| formula | symmetry | functional | V/N [Å3/atom] | measured |
|---|---|---|---|---|
| Au | Fm-3m | MS2 | 16.9 | volume 16.96 Å³/atom (diffraction) |